Computed values

crystal, symmetry, system, method, result, experiment
1T-SnSe2, P-3m1, -, PBE+D3(BJ), lattice constant a 3.844 Å; density 6.021 g/cm³; mean distance to the nearest neighbour 2.732 Å; mean spacing of the layers 5.963 Å, "a = 3.811, c = 6.137 Å (powder X-ray diffraction), density = 6.01 g/cm³ (trigonal)"
W2MoSi6, Fmmm, -, r2SCAN meta-GGA, lattice constant a 4.541 Å; lattice constant b 7.809 Å; lattice constant c 13.62 Å, -
Sn3GeO8, C2/m, "substitutional In on the Sn site (site 1 of 2), 1 in 12", r2SCAN meta-GGA, lattice constant a 9.332 Å; lattice constant b 6.255 Å; lattice constant c 4.704 Å; mean distance from the doped site to its 6 nearest neighbours 2.129 Å; change in volume per atom 0.794 %, -
MgBi2TiS6, R3, "substitutional Cd on the Bi site (site 2 of 2), 1 in 6", DFT (PBEsol), lattice constant a 6.622 Å; lattice constant c 17.12 Å; mean distance from the doped site to its 6 nearest neighbours 2.713 Å; change in volume per atom -2.062 %, -
In3P2Sb, Imm2, -, r2SCAN meta-GGA, lattice constant a 4.322 Å; lattice constant b 12.98 Å; lattice constant c 6.117 Å; density 5.113 g/cm³; mean distance to the nearest neighbour 2.600 Å; mean distance from Sb to its 4 nearest neighbours 2.800 Å, -
CdMgCl4, I-4, -, DFT (PBEsol), lattice constant a 5.594 Å; lattice constant c 11.03 Å, -
In2Ga3As5, F222, "substitutional Be on the Ga site (site 1 of 2), 1 in 9", DFT (PBEsol), lattice constant a 5.775 Å; lattice constant b 5.764 Å; lattice constant c 29.19 Å; mean distance from the doped site to its 4 nearest neighbours 2.284 Å; change in volume per atom -2.034 %, -
Ca6SnGeO2, Fm-3m, "substitutional Sb on the Ge site, 1 in 4", DFT (PBEsol), lattice constant a 9.464 Å; mean distance from the doped site to its 12 nearest neighbours 3.405 Å; change in volume per atom 0.674 %, -